CaMg2Sb2 (P-3m1) | r2SCAN+rVV10 | ρ_calc: 3.93 g/cm^3 | formation energy with respect to competing phases: -103 meV per atom | crystal binding energy relative to isolated atoms: 3.16 eV per atom [experiment: density 3.95 g/cm³ (Al2CaSi2 type, direct density measurement)]
orthorhombic Ge₂N₃H (Cmc2₁, No. 36), hydrogen vacancy defect (Vac_H) | the study of a defect (r2SCAN, against HSE06's band edges) | defect formation energy E_f (E_F at midgap, most favorable chemical potentials): 1.83 eV
NbSeS (P-3m1) | r2SCAN+D4 | shear modulus G: 26 GPa | Young's modulus: 65 GPa
trigonal Cd₂CaP₂ (P3̄m1, No. 164) | HSE06 | theoretical direct band gap: 1.65 eV [experiment: band gap 1.58 eV (powder, photoluminescence)]
MnSn2 (I4/mcm), (110) surface | RPBE | RPBE-calculated oxygen adsorption energy ΔE_O*: -0.347 eV
rhombohedral Mn₂Ba₃O₈ (R3̄m, No. 166) | r2SCAN | largest local moment: 1.44 μB | magnetisation μ_0M: 0.00 T | energy of the lowest non-ferromagnetic order relative to the ferromagnetic state: -3 meV per magnetic atom
tetragonal V₂HgCeO₈ (I4̄m2, No. 119) | r2SCAN | formation energy of a surface O vacancy: 2.77 eV
Mg4Sb2O9 (P-3c1) | DD-RSH-CAM with spin-orbit coupling | theoretical DD-RSH-CAM E_g(min. direct) − E_g(fundamental): 0.00 eV
orthorhombic FeSi₂ (Cmce, No. 64) | r2SCAN | net magnetic moment μ: 0.00 μB/atom
Ti12Ga3Ge (P-6m2) | r2SCAN | theoretical band-gap energy: 0.00 eV
rhombohedral VTeSe (R3m, No. 160) | r2SCAN+rVV10 | interlayer sliding barrier: 2.39 meV Å⁻² | energy barrier for interlayer sliding at the more resistant gap if two exist: 2.39 meV Å⁻²
hexagonal Ga₂La (P6/mmm, No. 191), (112̄2) surface | r2SCAN | E_vac − E_F: 3.58 eV